First-principles data

CoTaO₄ (P2/c) was studied in derived from a Pourbaix diagram (r²SCAN+U, with tabulated energies of ions and oxides), where its largest driving force per Co atom to decompose in water at pH 0 from 1.23 to 1.8 V equals 0.93 eV.